Calculated properties

Formula  Space group  Case  Theory  Remark  Result  observed
ordered Rb0.5Li0.5TaO3  Amm2  (001) biaxial strain, ε = -2%  revPBE  -  hole effective mass mh* harmonically averaged over directions 1.691 m_0; strain energy 11.07 meV per atom; avg. in-plane stress (+ = tension) -6.761 GPa  -
MgZn5Se6  P3m1  (10-10) biaxial strain, ε = -0.8%  LDA  -  lattice constant c 19.48 Å; ρ 5.167 g/cm^3; mean distance to the closest neighbouring atom 2.416 Å; d_min(Se–first shell) 2.403 Å; maximum first-shell bond length around selenium 2.540 Å; relative change in the (10-10) interplanar spacing 0.726 %  -
GeSn2N4  Pm  -  PBE  doubtful  hole effective mass mh* harmonically averaged over directions 2.002 m_0  -
L21 Rh2CuSn  -  -  PBEsol  -  atomic volume 14.4 Å³ per atom  volume 14.51 Å³/atom (diffraction)